First-principles data

At the HSEsol level, a (100) slab of MgZn4O5 (magnesium zinc oxide) (C2/m, #12) (4.3 Å thick film) shows a computed band gap of 1.14 eV. Experiment gives Zn0.8Mg0.2O (alloy, wurtzite, P63mc) an optical gap of 3.75 eV (film, 300 K, nominal composition, Mg fraction 0.1725 by EDX, Tauc plot of absorption). At the DFT (PBEsol) level, a (001) slab of IrGe (iridium germanide) (Pnma, #62) (9.4 Å thick film) shows a computed band gap of 0.00 eV. Experimentally, bulk IrGe (B13, MnP type, Pnma) has a band gap of 0 eV (a metal, no gap). According to HSEsol, a (10-10)-oriented slab of GeTe (thickness ~7 Å, S replacing the outermost Te atoms) (remark: doubtful: the step to a band edge, which was taken from another method's bands, may not hold here) has a computed band gap of 0.00 eV. According to DFT (r2SCAN), a (001) film of VB (about 9 Å thick, with W for the outermost V) has a computed band gap of 0.00 eV. At the r2SCAN0 level, As4Si3 (P-43m, #215) shows a computed band gap of 1.81 eV. At the HSE06@PBE level, sodalite-type OZn shows a computed band gap of 2.72 eV. As measured, OZn (phase not stated) has a band gap of 3.4 eV (intrinsic, undoped). At the HSE06@PBE level, a two-dimensional crystal of BiSbSeTe2 (C2/m, #12) (2 monolayers) shows a computed band gap of 0.69 eV. At the hybrid DFT (HSE06) level, B2NP(11-20) surface (R3m, #160) (8.7 Å thick film) shows a computed band gap of 1.18 eV. At the DFT (PBEsol) level, Al3GaSb4 (aluminum gallium antimonide) (P-43m, #215) shows a computed band gap of 0.42 eV. According to DFT (LDA), WC-type NNb(11-20) surface (P-6m2, #187) (8.9 Å thick film) has a computed band gap of 0.00 eV. In the lab, bulk NNb (Fm-3m) shows a band gap of 0 eV (a metal, no gap). At the DFT (PBEsol) level, AlBN2 (Cm, #8) shows a computed band gap of 2.87 eV. At the DFT (r2SCAN) level, Rb2ScInF6 (rubidium scandium indium fluoride) (Fm-3m, #225) shows a computed band gap of 4.18 eV. According to DFT (PBEsol), a (001) slab of Mg-Ni compound Mg4Ni3 (C2/m, #12) (16.0 Å thick film) has a computed band gap of 0.00 eV. At the HSE06@PBE level, a (10-10) film of InN (about 12 Å thick) shows a computed band gap of 0.70 eV. According to HSE06@PBE, CdSSeZn(11-20) surface (P3m1, #156) (4.1 Å thick film) has a computed band gap of 3.46 eV. Measurements on Cd0.5Zn0.5S0.5Se0.5 (wurtzite, P63mc) find a band gap of 2.43 eV (film, 300 K, optical transmission). At the PBE0 level, zincblende BP (F-43m, #216) shows a computed band gap of 2.68 eV. As measured, it has a band gap of 2.0 eV (300 K). According to PBE0, AlAs (aluminum arsenide) has a computed band gap of 2.79 eV. In the lab, it shows a band gap of 2.2 eV (0 K). According to hybrid DFT (HSE06), PbCdSSe (R3m) has a computed band gap of 1.72 eV. At the HSE06@PBE level, Al2AsP (R3m, #160) shows a computed band gap of 2.07 eV. According to DFT (PBE), the (11-20) surface of In2PSb (P3m1) (8.9 Å film) has a computed band gap of 0.97 eV. At the hybrid DFT (HSE06) level, InGaAl2Se6 (indium gallium aluminum selenide) (Pm, #6) shows a computed band gap of 1.79 eV. According to HSE06@PBE, SSeSi (I2_12_12_1, #24) has a computed band gap of 3.37 eV. At the DFT (PBEsol) level, Hg4SeTe4Zn (R3m, #160) shows a computed band gap of 0.00 eV. According to HSE06@PBE, the (001) surface of Li4NH (I41/a) (7.4 Å film) has a computed band gap of 1.90 eV.